Calculated properties

C15 ZrFe2 (space group No. 227) by GGA-PBEsol => m_spin(Zr) 0.32 Bohr magnetons, m_spin(Fe) 1.73 Bohr magnetons [observed: ordered moment -0.32 μB (single crystal, for Zr, 4.2 K, polarized and unpolarized neutron diffraction), ordered moment 1.56 μB (MgCu2 type, for Fe)]